Calculated properties

DFT-PBEsol gives Fe<sub>4</sub>WHf (#186) (remark: doubtful) a N(E) within ~0.4 eV of E<sub>F</sub> of 1.251 states/eV per atom, a spin polarization ratio near the Fermi energy of 1.80 % and a largest atomic spin magnetic moment of 1.064 Bohr magnetons. PBE+D3(BJ) gives 1T-PtSe2 (P-3m1) a cell volume per atom of 19.7 Å^3/atom. In experiments on PtSe2 (P-3m1), the volume is 20.18 Å³/atom (diffraction).